Computed values

According to DFT-LDA, a (0 0 1)-oriented surface of Ta2VC3 (Immm) (d_slab = 18.6 Å) has a theoretical band gap Eg of 0.0 eV.
At the hybrid DFT (HSE06) level, Al2AsBi (P3m1) shows a theoretical band gap Eg of 0.2 eV.
At the DFT (PBEsol) level, AlInPAs (I2_12_12_1) shows a theoretical band gap Eg of 1.0 eV.
At the hybrid DFT (HSE06) level, a (1 1 0)-oriented surface of germanium diselenide (I-42d) (d_slab = 10.7 Å) shows a theoretical band gap Eg of 2.3 eV. Experimentally, bulk GeSe2 (amorphous) has an optical gap of 2.2 eV (optical absorption).
At the HSE06@PBE level, a (11-20)-oriented surface of MgZnO2 (R-3m) (d_slab = 9.0 Å) shows a theoretical band gap Eg of 2.9 eV. Measurements on MgZnO2 (alloy, P63mc) find a band gap of 4.5 eV (film).
According to r2SCAN+rVV10, an atomically thin sheet of Ga2SeS (P6_3mc) (1L) has a theoretical band gap Eg of 2.7 eV.
At the DFT (PBEsol) level, Sc6B2TlSn (Fm-3m) shows a theoretical band gap Eg of 0.0 eV.
At the optB88-vdW level, a sheet of InSbTe3 (R3m) (2 layers) shows a theoretical band gap Eg of 0.0 eV.
According to DFT (r2SCAN), a (0 1 0)-oriented surface of cadmium antimonide (Pbca) (d_slab = 12.2 Å) has a theoretical band gap Eg of 0.7 eV. Experiment gives bulk CdSb (orthorhombic, Pbca) a band gap of 0.48 eV.
According to DFT (PBEsol), Mg3ZnO4 (Pm-3m) has a theoretical band gap Eg of 2.1 eV.
According to PBE0@PBE, a sheet of SnGeBi4Te8 (C2/m) (1 layer) has a theoretical band gap Eg of 1.6 eV.
At the HSE06@PBE level, Zr2SnGeSi2N8 (Pm) shows a theoretical band gap Eg of 2.7 eV.
At the DFT (PBEsol) level, Zn3CdS4 (P-43m) shows a theoretical band gap Eg of 1.7 eV. Measurements on Cd0.25Zn0.75S (alloy, P63mc) find a band gap of 3.2 eV (film, optical absorption).
At the PBE0@PBE level, Hf3ZrO8 (P2_1) shows a theoretical band gap Eg of 6.5 eV.
At the DFT (PBEsol) level, the (10-11) surface of NiFe (R-3m) (4.3 Å film) shows a theoretical band gap Eg of 0.0 eV.
According to hybrid DFT (HSE06), sphalerite (zinc sulfide) has a theoretical band gap Eg of 3.2 eV. As measured, it has a band gap of 3.6 eV (sphalerite).
At the hybrid DFT (HSE06) level, a sheet of In8Te4SeS3 shows a theoretical band gap Eg of 1.7 eV.
At the HSE06@PBE level, the (110) surface of HfZrO4 (I41/a) (3.6 Å film) shows a theoretical band gap Eg of 5.6 eV.
At the PBE0@PBE level, an atomically thin sheet of WMoTe4 (Cm) (1L) shows a theoretical band gap Eg of 2.3 eV.
According to HSE06@PBE, Sb2Ge3O9 (P6_3/m) has a theoretical band gap Eg of 4.4 eV.
At the HSE06+D3(BJ) level, K4Ag2AsP (Amm2) shows a theoretical band gap Eg of 1.8 eV.
According to HSE06@PBE, GaAl2B3As6 (Cm) has a theoretical band gap Eg of 1.0 eV.
At the DFT (PBE) level, a (1 1 1)-oriented surface of L12 Pt3Ni (Pm-3m) (d_slab = 4.5 Å) (remark: not the ground state) shows a theoretical band gap Eg of 0.0 eV.
At the HSE06@PBE level, Tl2SrPbI6 (C2/m) shows a theoretical band gap Eg of 3.1 eV.
At the DFT (PBE) level, a (11-20)-oriented surface of RbLaO2 (R-3m) (d_slab = 3.8 Å) shows a theoretical band gap Eg of 2.1 eV.
At the revPBE+D3(BJ) level, copper indium oxide (P3m1) shows a theoretical band gap Eg of 0.0 eV.
According to HSE06@PBE, an atomically thin sheet of MoSSe (Cm) (thickness of 2 layers) has a theoretical band gap Eg of 1.6 eV. Experimentally, MoSSe (Janus 1H monolayer, P3m1) has an optical gap of 1.75 eV (monolayer, 77 K, photoluminescence).
At the PBE0@PBE level, Ag4BrClI2 (I4mm) shows a theoretical band gap Eg of 2.8 eV.
At the HSE06@PBE level, a (1 1 0)-oriented surface of chalcopyrite zinc germanium phosphide (d_slab = 5.8 Å) shows a theoretical band gap Eg of 0.9 eV. Experiment gives bulk ZnGeP2 (chalcopyrite, I-42d) a band gap of 2.2 eV (0 K, direct).
According to HSE06@PBE, a (1 1 0)-oriented surface of sphalerite-type cadmium selenide (d_slab = 6.6 Å) has a theoretical band gap Eg of 2.2 eV. When bulk CdSe (zincblende, F-43m) is measured, the band gap is 1.7 eV (300 K).
According to DFT (PBEsol), a (1 0 0)-oriented surface of Zn5SSe4 (I-4m2) (d_slab = 7.9 Å) has a theoretical band gap Eg of 2.0 eV. Experiment gives ZnS0.2Se0.8 (P63mc) a band gap of 2.84 eV (nanostructure, UV-vis absorption edge).
According to PBE0, MoW2O9 (Cmmm) has a theoretical band gap Eg of 2.0 eV.